Simulation summary

Within r²SCAN, NiPb₆ intermetallic [I4/mmm, #139] (spin-unpolarized) is found to have a volume of 28.8 Å³ per atom. Within r2SCAN+rVV10, C₂H₇N [P2₁/c, #14] is found to have a volume of 7.3 Å³ per atom. Measurements on C2H7N (P21/c) find a volume of 8.25 Å³/atom (180 K, diffraction). BaAs₂O₆ [P3̄1m, #162] was studied in r²SCAN, where its volume equals 13.6 Å³ per atom. Eu₄BiSbO [I4mm, #107] was studied in r2SCAN+rVV10, where its volume equals 28.5 Å³ per atom. Within r²SCAN, ordered Hf₀.₇₅Zr₀.₂₅Os [I4/mmm, #139] is found to have a volume of 17.2 Å³ per atom. the osmium beryllium boride OsBe₂B₃ [R3m, #160] was studied in r²SCAN, where its volume equals 7.6 Å³ per atom. Within r2SCAN+U+rVV10, the molybdenum rhenium chloride MoReCl₇ [Cmc2₁, #36] is found to have a volume of 27.6 Å³ per atom. the hafnium nickel phosphide Hf₂NiP [P2₁/m, #11] was studied in r²SCAN, where its volume equals 16.1 Å³ per atom. Within r²SCAN, the cesium silver hydride CsAgH₂ [Immm, #71] is found to have a volume of 22.8 Å³ per atom. Within r²SCAN, YFe2GeSi [I4mm] is found to have a volume of 16.1 Å³ per atom. KYAgTe4 [P4/nmm] was studied in r2SCAN+rVV10, where its volume equals 29.7 Å³ per atom. Within r2SCAN+rVV10, the tin selenide SnSe [P6₃mc, #186] is found to have a volume of 28.8 Å³ per atom. In experiments on SnSe (Fm-3m), the volume is 27.27 Å³/atom (diffraction). KAl(SO₄)₂ [P3̄, #147] was studied in HSE06, where its volume equals 13.3 Å³ per atom. Experimentally, KAl(SO4)2 (P321) has a volume of 12.72 Å³/atom (diffraction). Within r²SCAN, the barium manganese palladium antimonide Ba₂Mn₂PdSb₄ [P4mm, #99] is found to have a volume of 28.2 Å³ per atom. Within r²SCAN, the manganese niobium oxide Mn₄Nb₂O₁₃ [C2/m, #12] is found to have a volume of 11.9 Å³ per atom. Within r²SCAN, Ti₂Ni intermetallic [I4/mcm, #140] is found to have a volume of 14.7 Å³ per atom. In the lab, Ti2Ni (Fd-3m) shows a volume of 15.11 Å³/atom (diffraction).